Crystal	Symmetry	System	expt.	Theory	Volume [Å³ per atom]
LiPtGa$_2$	Fm$\bar{3}$m	-	volume = 13.87 Å³/atom (diffraction)	SevenNet-l3i5 (machine-learned potential)	14.7
CsCl-type cesium iodide	-	at 4.5 GPa	CsI (Pm-3m) at ambient pressure: volume = 47.62 Å³/atom (diffraction)	DFT (LDA)	36.7